DFT results

Compound & Symmetry & Method & Volume [Å³ per atom] & experiment \\
\hline
ClI6SbSi & P-3 & r²SCAN+rVV10 & 42 & - \\
MgRu4Sn3 & R-3m & r2SCAN & 16 & - \\
Mo2O12Y5 & C2/m & r2SCAN & 13 & volume = 13.10 Å³/atom (diffraction) \\
lithium holmium fluoride (LiHoF4) & Cmmm & r²SCAN+rVV10 & 13 & - \\